Simulation summary

r²SCAN predicts that PtRhSr (Imma, no. 74) has a cell volume per atom of 19 Å3/atom.
r²SCAN gives Mo$_2$LiBO$_8$ (Pc, no. 7) a calculated density of 3.93 g cm⁻³, an E$_{compound}$ − E$_{competing}$ phases of 36 meV per atom and an atomization energy per atom of 5.69 eV per atom.
rev-vdW-DF2 gives sodium bismuth sulfide (NaBiS$_2$) (C2/c, no. 15) a net magnetic moment μ of 0.0 μ_B/atom.
rev-vdW-DF2 gives KRbO (R-3m, no. 166) a calculated smallest direct bandgap minus fundamental bandgap of an isolated layer of 0.25 eV, an ionisation energy of a free-standing layer of 1.90 eV, a vacuum-level shift from one side of a freestanding layer to the other of 0.00 eV, a calculated band gap increase from bulk to freestanding monolayer of -0.42 eV and a net sheet magnetisation of a free-standing layer of 0 μB per nm².
r2SCAN+U gives Rb2CuFeF6 (I4/mmm) a cell volume per atom of 15 Å3/atom.
r²SCAN gives LuNi2O4 (I41/a) a cell volume per atom of 10 Å3/atom.
r²SCAN gives VLaBa$_2$O$_6$ (Cmc2$_1$, no. 36) a cell volume per atom of 18 Å3/atom.
r2SCAN+D4 gives ThMoO$_7$Te (P3m1, no. 156) a calculated bandgap of 4.2 eV.
r2SCAN linear response, Monte Carlo predicts that FeCoCsO$_4$ (I-4, no. 82) (transition: Curie) has a T$_C$ (linear response) of 1572 K.
vdW-DF3-opt2 gives LaOI (P4/nmm) a calculated density of 6.03 g cm⁻³ and an E$_{compound}$ − E$_{competing}$ phases of -171 meV per atom.
PBE gives monoclinic KNH2 (P21/m) a calculated density of 1.63 g cm⁻³, an E$_{compound}$ − E$_{competing}$ phases of -81 meV per atom and an atomization energy per atom of 3.02 eV per atom. Measurements on it find a density of 1.65 g/cm³.
r²SCAN gives Cu$_2$CsSe$_2$ (I4/m, no. 87) a cell volume per atom of 26 Å3/atom.
r²SCAN gives Re$_5$Lu$_3$Si (C2/m, no. 12) a cell volume per atom of 18 Å3/atom.
r²SCAN predicts that Cr3AlC (Pm-3m) (no spin) has a compression modulus of 242 GPa.
r²SCAN predicts that Ba$_3$Li$_4$N (P6$_3$/m, no. 176) has a formation energy of -0.2 eV per atom.
r²SCAN gives CaNa$_4$O$_3$ (P-1, no. 2) a calculated density of 2.42 g cm⁻³, an E$_{compound}$ − E$_{competing}$ phases of 80 meV per atom and an atomization energy per atom of 3.61 eV per atom.
r²SCAN predicts that PtXeF$_6$ (P-1, no. 2) has a formation energy of -1.1 eV per atom.
r²SCAN gives Li4SrN2 (P42/mnm) a formation energy of -0.4 eV per atom.
r²SCAN gives Co$_3$Mn$_2$ (I4/mmm, no. 139) a formation energy of -0.1 eV per atom.
PBE+U predicts that MnCoF$_6$ (C2, no. 5) has a calculated minimum direct band gap of 1.86 eV.
r2SCAN+rVV10 gives tellurium dibromide (TeBr$_2$) (P2$_1$/c, no. 14) a cell volume per atom of 32 Å3/atom.
r2SCAN+U+rVV10 predicts that MoBrCl2 (R-3c) has a net magnetic moment μ of 0.2 μ_B/atom.
r²SCAN gives calcium tungstate (CaWO$_4$) (I4$_1$/a, no. 88) a calculated density of 6.14 g cm⁻³, an E$_{compound}$ − E$_{competing}$ phases of -135 meV per atom and an atomization energy per atom of 6.44 eV per atom. Experiment gives it a density of 6.06 g/cm³ (scheelite, 298 K).
PBE predicts that bismuth triiodide (BiI$_3$) (P6$_3$/m, no. 176) has a cell volume per atom of 58 Å3/atom. Measurements on BiI3 (R-3) find a volume of 42.23 Å³/atom (diffraction).
HSEsol gives Tl2SbCl5 (C2) a net magnetic moment μ of 0.0 μ_B/atom.
r2SCAN+rVV10 predicts that CuNaK$_2$Cl$_6$ (P2$_1$/c, no. 14) has a formation energy of -1.6 eV per atom.
r²SCAN gives Fe$_2$WTaB$_2$ (Pmn2$_1$, no. 31) a cell volume per atom of 11 Å3/atom.
r2SCAN+U predicts that RbSm2NiO5 (Pnma) has a cell volume per atom of 14 Å3/atom.
HSE06 gives PtRb$_2$C$_2$ (P-3m1, no. 164) a calculated bandgap of 1.8 eV.
r2SCAN+rVV10 predicts that GaAsO3 (R-3) has a calculated density of 4.90 g cm⁻³, an E$_{compound}$ − E$_{competing}$ phases of 28 meV per atom and an atomization energy per atom of 4.62 eV per atom.
r²SCAN gives Ga$_2$Zr (Fd-3m, no. 227) a calculated density of 7.52 g cm⁻³, an E$_{compound}$ − E$_{competing}$ phases of 92 meV per atom, an atomization energy per atom of 4.34 eV per atom and a DOS at E$_F$ of 0.13 per eV per atom.
HSE06 gives chromium sulfide bromide (CrSBr) (F-43m, no. 216) a calculated minimum direct band gap of 2.44 eV. In experiments on CrSBr (FeOCl-type layered, Pmmn), the band gap is 1.54 eV (scanning tunnelling spectroscopy).